DFT results

* L21 Au2MnAl: DFT (r2SCAN) volume 16.1 Å³/atom
* BaMg2Ge2 (space group I4/mmm, No. 139): DFT (r2SCAN) volume 24.7 Å³/atom; vs measured: volume 24.71 Å³/atom (diffraction)
* zircon ThGeO4: r2SCAN+rVV10 volume 14.3 Å³/atom; vs measured: volume 14.24 Å³/atom (diffraction)
* Sc5SbTe4 (space group I4/m, No. 87): DFT (r2SCAN) volume 25.5 Å³/atom
* Sr2NiNbO6 (space group I4/m): DFT (r2SCAN) volume 12.0 Å³/atom
* Sc4GeTe4 (space group C2/m, No. 12): r2SCAN+rVV10 volume 26.5 Å³/atom
* Sr2Cu2ZrS5 (space group C2/m, No. 12): r2SCAN+rVV10 volume 20.4 Å³/atom
* Cu2MgSiO5 (space group C2/m, No. 12): r2SCAN+U volume 11.3 Å³/atom
* CuGaSeS (space group Cc, No. 9): DFT (r2SCAN) volume 20.1 Å³/atom
* YMoC2 (space group Pnma, No. 62): DFT (PBEsol) volume 12.7 Å³/atom
* CaTiGeO5 (space group C2/c, No. 15): DFT (r2SCAN) volume 12.1 Å³/atom
* Ti5ON4 (space group Immm, No. 71): DFT (r2SCAN) volume 9.5 Å³/atom
* GdZnTl (space group P63/mmc, No. 194): DFT (r2SCAN) volume 23.2 Å³/atom
* ordered Mg0.6Hg0.4Se (space group Imm2, No. 44): DFT (r2SCAN) volume 27.5 Å³/atom
* SiTe (space group R3m, No. 160): r2SCAN+rVV10 volume 24.8 Å³/atom
* Ta3W2Os (space group P-3m1, No. 164): DFT (r2SCAN) volume 16.5 Å³/atom
* SbAs3Te6 (space group R3m, No. 160): r2SCAN+rVV10 volume 29.4 Å³/atom
* β-InSe (space group P63/mmc, No. 194): optB86b-vdW volume 29.9 Å³/atom
* Sc3MgNi4 (space group R-3m, No. 166): DFT (r2SCAN) volume 15.1 Å³/atom
* ordered PdSe0.5S0.5 (space group P-4, No. 81): r2SCAN+rVV10 volume 18.4 Å³/atom
* double perovskite Sr2LaBiO6: DFT (r2SCAN) volume 15.9 Å³/atom
* Ag8Zn2Ga (space group C2/m): DFT (r2SCAN) volume 16.6 Å³/atom
* chalcopyrite CdGeAs2 (space group I-42d, No. 122): r2SCAN+rVV10 volume 24.9 Å³/atom
* KInSe2 (space group I-42d): DFT (r2SCAN) volume 32.7 Å³/atom; vs measured: KInSe2 (C2/c): volume 31.17 Å³/atom (diffraction)
* NaCaIn4 (space group P-6m2, No. 187): DFT (r2SCAN) volume 26.7 Å³/atom
* AgZnInTe3 (space group I-42d): hybrid DFT (HSE06) volume 32.4 Å³/atom
* Ti5Nb3 (space group P4/mmm, No. 123): DFT (r2SCAN) volume 17.8 Å³/atom
* Ba2Ni5Si4 (space group C2/m): DFT (r2SCAN) volume 18.3 Å³/atom
* Zr3InN (space group Pm-3m, No. 221): DFT (r2SCAN) volume 18.3 Å³/atom
* SrFeSbO5 (space group C2/c, No. 15): DFT (r2SCAN) volume 13.7 Å³/atom
* MnInSiO5 (space group Pnnm, No. 58): r2SCAN+U volume 13.6 Å³/atom
* Ba5Bi3O (space group I4/mcm): DFT (r2SCAN) volume 39.3 Å³/atom